[rigid-ion Morse (force field)] MgNiO2 (I41/amd) (remark: not the ground state): shear modulus (VRH average) = 108.8 GPa, Young's modulus (Voigt–Reuss–Hill average) = 271.9 GPa, stiffness matrix element C11 = 321.7 GPa, stiffness matrix element C12 = 111.1 GPa, stiffness matrix element C13 = 111.0 GPa, stiffness matrix element C33 = 322.8 GPa
[r2SCAN] Ca4Mg4SSeTe6 (Pm): formation energy from the elements = -1.49 eV/atom
[SG4] AlPd2Pt (P4/mmm): calculated band gap = 0.00 eV
[HSE06] CuYZr (P4/nmm): V/N = 22.9 Å3/atom
[BEEF-vdW] HfIrMoZr (F-43m) (remark: without LO-TO splitting): top zone-centre optical mode = 194 cm^-1
[r2SCAN] Al5As3Sb2 (R3m): lowest zone-center optical phonon frequency (negative if imaginary) = 43.70 cm^-1, lattice thermal conductivity (κxx + κyy + κzz)/3 at 300 K = 40.23 W m-1 K-1, phonon thermal conductivity κph in the plane normal to c at 300 K = 46.84 W m-1 K-1, orientation-averaged phonon thermal conductivity at 300 K for isotopically pure material = 40.94 W m-1 K-1
[SCAN] AgAuTe4 (P2/c): calculated band gap = 0.00 eV [observed: band gap 0 eV (metallic, no gap)]
[PET-OMAD-S (machine-learned potential)] In3S (R-3m): formation energy from the elements = -0.21 eV/atom
[LDA] Pb2SeTe (Pmm2), +1.6% uniaxial strain along [010]: E(ε) − E(0) = 3.002 meV atom⁻¹, axial stress under uniaxial loading (tensile positive) = 1.958 GPa
[PBEsol] S3Sc4SeTe3 (C2): formation energy from the elements = -1.51 eV/atom
[TASK] O6PtSr2Te (C2/m): conduction-band effective mass = 2.06 m_0
[r2SCAN] AlB4N5 (I-4m2), ε_biax = -2.25% in the (001) plane, all other strains zero: static relative permittivity = 8.2
[PBEsol] ZrInSn2 (P4/mmm): formation energy from the elements = -0.21 eV/atom
[PBEsol+DMFT] ilmenite-type cobalt titanate: long-time d-shell moment in the paramagnet (maximum over sites) = 2.845 Bohr magnetons, max. instantaneous d moment = 2.875 Bohr magnetons
[PBEsol] CsRbZn2P2 (P-3m1): Debye temperature ΘD from the average sound velocity = 276.5 K
[PET-OMat-S (machine-learned potential)] Au2Cu2La (I4/mmm): stiffness matrix element C11 = 94.37 GPa, stiffness matrix element C12 = 83.06 GPa, stiffness matrix element C13 = 85.86 GPa, stiffness matrix element C33 = 120.2 GPa, stiffness matrix element C44 = -4.69 GPa
[PET-OMat-S (machine-learned potential)] NbFeIr6 (P-6m2) (remark: not the ground state): V/N = 14.6 Å3/atom
[optB88-vdW] Al2HfTi (P4/mmm): V/N = 17.5 Å3/atom
[r2SCAN] Cs3Rb5Te4 (Pm): formation energy from the elements = -1.21 eV/atom
[PET-MAD-S 1.6 (machine-learned potential)] β-strontium bromide (Fm-3m): lattice thermal conductivity (κxx + κyy + κzz)/3 at 300 K = 1.701 W m-1 K-1, orientation-averaged phonon thermal conductivity at 300 K for isotopically pure material = 1.704 W m-1 K-1
[PET-MAD-S 1.6+D3(BJ) (machine-learned potential)] HgS4TeZn4 (R3m): formation energy from the elements = -0.74 eV/atom
[vdW-DF3-opt2] sodium iodate (NaIO3) (R3m): V/N = 17.2 Å3/atom [observed: NaIO3 (Pna21): volume 14.94 Å³/atom (diffraction)]
[PBEsol] CTi6 (P-31m), constrained to the Ti6N lattice: mean density of states in a window of roughly ±0.2 eV centred on EF = 0.928 states/eV per atom
[PBEsol] Fe9Ge (C2/m), at 5 GPa: magnetic moment per atom = 1.84 μB/atom
[r2SCAN] Ba2Bi2O2S3 (C2/m), ε_biax = -2.25% in the (100) plane, all other strains zero (remark: without LO-TO splitting): top zone-centre optical mode = 575 cm^-1
[r2SCAN] rhombohedral perovskite lanthanum aluminate, (0001) plane strained biaxially by -4.5%: V/N = 10.2 Å3/atom [observed: unstrained LaAlO3 (R-3c): volume 10.85 Å³/atom (diffraction)]
[r2SCAN] Au4BrCl3 (Amm2): hole conductivity effective mass (directional harmonic mean) = 0.317 m_0
[LAK] Al3As2N (I-4m2), at 4 GPa: calculated minimum vertical band gap = 0.879 eV
[rMS-RPBEl] SrCuNiP2 (I-4m2): mean density of states in a window of roughly ±0.2 eV centred on EF = 0.308 states/eV per atom
[LDA] In4Al2AsBi5 (P3m1) (remark: doubtful: it includes the strain energy of another functional's geometry): formation energy from the elements = 0.04 eV/atom
[PBEsol] HNa2P (I4mm): formation energy from the elements = -0.32 eV/atom
[vdW-DF2] monoclinic gallium oxide, under uniaxial strain of -2.4% in the [100] direction: E(ε) − E(0) = 2.952 meV atom⁻¹, axial stress under uniaxial loading (tensile positive) = -3.220 GPa